r²SCAN predicts that trigonal Ni2Al2Si in P-3m1, trigonal has a shear modulus of 104 GPa and a Young's modulus of 258 GPa.
r²SCAN gives tetragonal Y2Sc3Ni3 in P4/mmm, tetragonal a volume of 20.0 Å³ per atom.
r²SCAN predicts that AlTi2N3 in P-3m1 (no spin) has a formation energy of -1.76 eV per atom.
r²SCAN+rVV10 predicts that PtInS4 in P21/m has a calculated least direct gap of 0.71 eV.
GGA-PBEsol predicts that cubic V3Co9Si4 in Pm-3m, cubic has a volume of 10.8 Å³ per atom.
r²SCAN gives orthorhombic Zn2MoO5 in Immm, orthorhombic a density of 5.04 g/cm³, an energy above competing phases of 156 meV/atom and a cohesive energy of 4.59 eV/atom.
PBEsol+U+V predicts that monoclinic CuZnO2 in C2/m, monoclinic (element: Cu) has a mean U by linear response of 9.15 eV, a mean V to the ligands by linear response of 1.00 eV and a d share of the valence-band top by PBEsol+U+V of 8 %.
HSE06 predicts that KAl23O34 in Amm2 has a formation energy of -3.03 eV per atom.
r²SCAN predicts that MnSi2 in Fddd has a net magnetic moment of 0.00 μB per atom.
r²SCAN gives tetragonal SrAg2O2(211) surface in I41/amd, tetragonal a surface energy of 0.82 J/m².
r²SCAN predicts that cubic NbWCo2 in Fm-3m, cubic has a formation energy of 0.06 eV per atom.
r²SCAN+rVV10 predicts that rhombohedral K3Ag3P2(0001) surface in R-3m, rhombohedral (remark: may be polar) has a surface energy of 0.56 J/m².
r²SCAN gives rhombohedral Li3Ti3SbTe4 in R3m, rhombohedral a largest atomic moment of 1.28 μB, a magnetisation of 0.00 T and a size of the spin polarisation at Fermi level of 0.00 %.
r²SCAN+U fit to orders gives tetragonal Sr2CrOsO6 in P4/mcc, tetragonal (transition: Néel) a mean-field Néel temperature by the fit to orders of 911 K, a Curie-Weiss temperature by the fit to orders of -1243 K, a magnon bandwidth by the fit to orders of 173 meV and a magnon speed by the fit to orders of 57.0 km/s.
r²SCAN+rVV10 predicts that HfSe6(P2Se6) in P1 has a net magnetic moment of 0.00 μB per atom.
r²SCAN+rVV10 predicts that hexagonal TiTa2O7 in P63/mmc, hexagonal has a density of 6.58 g/cm³, an energy above competing phases of 305 meV/atom and a cohesive energy of 7.06 eV/atom.
r²SCAN gives cubic ZrNi4Ag(110) surface in F-43m, cubic (nonmagnetic calculation) a surface energy of 2.38 J/m².
r²SCAN predicts that monoclinic GeW2O6 in P21/c, monoclinic has a formation energy of -1.99 eV per atom.
r²SCAN predicts that rhombohedral Na4SrLa3Ta2V6O24 in R32, rhombohedral (remark: the magnetic order is undecided) has a net magnetic moment of 0.17 μB per atom.
AFQMC on cohesion (with the RPA's size correction) gives tetragonal CuMg2AlTe4 in I-42m, tetragonal a cohesive energy by AFQMC of 3.23 eV per atom and a share of the cohesive energy that comes from correlation of 39 %.
r²SCAN+rVV10 gives Ti2S3 in C2/m (remark: the magnetic order is undecided) a largest atomic moment of 0.10 μB, a magnetisation of 0.01 T, a size of the spin polarisation at Fermi level of 6 % and a lead of parallel spins over the best other order of 0.8 meV per magnetic atom.
r²SCAN gives orthorhombic Ti6Ge5(001) surface in Ibam, orthorhombic a work function of 3.55 eV.
r²SCAN predicts that CsCl-type RuSi in Pm-3m has a bulk modulus of 281 GPa.
Experimentally, LiBO2 (P21/c) has an optical gap of 7.56 eV (vacuum-UV transmission cutoff). HSE06 gives gamma-lithium metaborate a calculated least direct gap of 9.29 eV.
r²SCAN+rVV10 predicts that monoclinic BaYAuSe3 in P21/m, monoclinic has a shear modulus of 24 GPa and a Young's modulus of 62 GPa.
r²SCAN+rVV10 predicts that Ti2O3(SO4) in C2/c has a calculated band gap of 2.59 eV.
r²SCAN predicts that atokite (Pd3Sn) has a net magnetic moment of 0.00 μB per atom.
r²SCAN+rVV10 predicts that trigonal NiCoMnMo4B7N7S8Cl6 in P3, trigonal has a density of 3.51 g/cm³, an energy above competing phases of 37 meV/atom and a cohesive energy of 5.41 eV/atom.
r²SCAN gives orthorhombic Ti4Cr2Ge5 in Ibam, orthorhombic a bulk modulus of 120 GPa.
As measured, BiMnO3 (monoclinic distorted perovskite, C2/c) has a band gap of 0.9 eV (powder, soft X-ray emission and absorption). r²SCAN+U predicts that monoclinic BiMnO3 (bismuth manganite) in P21/c, monoclinic has a calculated band gap of 0.24 eV.
r²SCAN gives BaNi2Fe2N4 in P21/m a net magnetic moment of 0.00 μB per atom.
GGA-PBEsol predicts that tetragonal Li4ZnTi8V4N17 in I4/m, tetragonal has a density of 5.09 g/cm³, an energy above competing phases of 69 meV/atom and a states at Fermi level of 0.30 per eV per atom.